PET-MAD-S 1.6 (machine-learned potential) predicts that Cu3Sn (P63/mmc) has an atomic volume of 14.1 Å3/atom. Measurements on Cu3Sn (Cmcm) find a volume of 14.27 Å³/atom (293 K, diffraction).